DFT results

formula & symmetry & system & functional & remark & result & experiment \\
\hline
W3Ta4Ti4(100) slab & C2/m & 14.4 Å film & DFT-HSE06 & - & WF 3.32 eV & - \\
Zn2CdMgSe4 & I-42m & - & DD-r²SCANH & - & theoretical largest Eg near the Fermi energy 2.895 eV; theoretical E_gap (HOMO-LUMO) 2.895 eV & - \\
InAlGa8As2P8 & C2 & - & GFN1-xTB (tight binding) & - & E_mix (ref. Ga4AlAsP4 and Ga4InAsP4, both Imm2) -20.04 meV atom⁻¹ & - \\
wolframite-type MoFeO4(001) slab & - & 7.3 Å film & DFT-HSE06 & doubtful: it includes the strain energy of another functional's geometry & surface formation energy 0.56 J m-2 & - \\
Na2Ga2GeS6 & Fdd2 & - & sX-LDA & - & theoretical largest Eg near the Fermi energy 3.317 eV; theoretical E_gap (HOMO-LUMO) 3.317 eV & band gap = 3.29 eV (orthorhombic) \\
WTa2B2 & - & (100)-oriented film, about 12 Å thick (on the ordered crystal's own axes), with Nb for the outermost Ta & DFT-PBEsol & - & electronic density of states near the Fermi level (within about 0.2 eV) 0.515 states/eV per atom & - \\
EuGa2Al2 & I4/mmm & - & PBEsol+SOC & - & electronic density of states near the Fermi level (within about 0.2 eV) 0.604 states/eV per atom; maximum atom-resolved spin moment 6.499 μB; maximum on-site orbital magnetic moment (absolute value) 0.270 μB & - \\
Ac2S2Te(11-20) slab & P-3m1 & 4.8 Å film & DFT-HSE06 & - & theoretical bandgap 2.85 eV & - \\
Zn4Cu4Ca(101) slab & I4/m & 7.6 Å film & r²SCAN+D3(BJ) & doubtful & electronic density of states near the Fermi level (within about 0.2 eV) 0.418 states/eV per atom & - \\
SnCaRb2 & Cmcm & - & SG4 & - & enthalpy of formation -0.06 eV/atom & - \\
Ag3Mg & - & (0001)-oriented film, about 7 Å thick & WC & - & WF 4.33 eV & - \\
Ga4Rh5Fe & P4/mmm & - & DFT-PBEsol & - & enthalpy of formation -0.58 eV/atom & - \\
VMo3Se8 & Pmm2 & neutral Se vacancy (site 2 of 4), 24-atom cell, from the pure elements & DFT (LDA) & doubtful: it includes the strain energy of another functional's geometry & E_f 3.06 eV & - \\
ordered Sb2S0.5Te2.5 & C2/m & - & rVV10 & - & enthalpy of formation -0.15 eV/atom & - \\
AlNb4C3 & P6_3/mmc & Si replacing C (site 1 of 2), 16.7% Si & DFT-PBEsol & - & electronic density of states near the Fermi level (within about 0.4 eV) 0.468 states/eV per atom & - \\
willemite-II Si3N4 & - & neutral N vacancy, 28-atom cell, N-rich & WC & doubtful: it includes the strain energy of another functional's geometry & E_f 5.44 eV & - \\
Y2ScAlO6 & R-3 & Ca substituting for Sc, 1 in 4 & DFT-PBEsol & - & energy of substitution 4.72 eV & - \\
SnNi3(10-10) slab & P6_3/mmc & 4.5 Å film & r²SCAN+rVV10 & - & electronic density of states near the Fermi level (within about 0.2 eV) 1.636 states/eV per atom & - \\
Ba2PtSi & Amm2 & - & optB86b-vdW & doubtful: it includes the strain energy of another functional's geometry & enthalpy of formation -0.69 eV/atom & - \\
NbScO4 & C2/c & - & DFT-HSE06 & - & theoretical bandgap 4.98 eV & NbScO4 (monoclinic wolframite-type, P2/c): band gap = 4.8 eV (powder, UV-vis diffuse reflectance) \\
tiemannite (HgSe) & - & B replacing Hg, 25% B & DFT-r2SCAN & - & unit-cell parameter a 5.909 angstrom; average distance from the impurity site to the 4 nearest atoms 2.089 angstrom; ΔV/V (per-atom volumes) -12.72 % & - \\
MoW2SnS8 & Pmm2 & As replacing S (next to 1 Mo and 2 W), 1 in 16 & HSE06+D3(BJ) & - & electronic density of states near the Fermi level (within about 0.4 eV) 0.213 states/eV per atom & - \\
SnPt3Ca2 & R-3m & - & DFT-HSE06 & - & electronic density of states near the Fermi level (within about 0.4 eV) 0.341 states/eV per atom & - \\
Ti5Ge2Sb & I4/mcm & neutral Sb vacancy, 32-atom cell, from the pure elements & DFT-PBEsol & - & E_f 5.01 eV & - \\